How well do first-principles methods describe C7H3NF2 (P-1)?

Volume: lab: 11.80 Å³/atom (174 K, diffraction) | calculated: r2SCAN+rVV10 10.88 Å³/atom